Computed values

Compound	Space group	System	experimental value	Theory	Remark	Result
magnesium zinc oxide (Mg4Zn3O7)	R-3m, No. 166	R-3m order with 43% unlike pairs	-	LAK	doubtful: it includes the strain energy of another functional's geometry	configurational energy relative to the ordered R-3m structure containing 14% unlike pairs -1.452 meV atom⁻¹
Mn5Fe2Ni3	P4/mmm	-	-	PBEsol+DMFT	-	largest lasting magnetic moment of any d shell in the paramagnetic regime 3.497 Bohr magnetons; highest instantaneous on-site magnetic moment of the d electrons 3.660 Bohr magnetons
NaNbO3	Pm-3m	-	NaNbO3 (Pbcm): smallest direct gap 4.45 eV (295 K, spectroscopic ellipsometry)	evGW0@r2SCAN	-	theoretical lowest direct band-gap energy E_dir 3.934 eV
lead cadmium selenide (PbCdSe2)	P3m1, No. 156	at 6 GPa	-	DFT-r2SCAN	-	theoretical lowest direct band-gap energy E_dir 1.190 eV
zinc chloride (ZnCl2)	-	two-dimensional (2D) nanosheet, +1.5% biaxial strain in its plane	-	DFT-r2SCAN	-	CBM depth below vacuum 3.00 eV
Ba3RhC3N3	P63/m, No. 176	-1.6% uniaxial strain along [11-20]	-	DFT-PBEsol	-	conduction-band effective mass 0.75 mₑ
Ag2ZnAlTe4	Aem2	-	-	OFR2	doubtful: it includes the strain energy of another functional's geometry	energy relative to the I-4 ordering 9.657 meV atom⁻¹
SrGe4Se4S	Immm, No. 71	-	-	DFT-HSE06	-	theoretical lowest direct band-gap energy E_dir 1.038 eV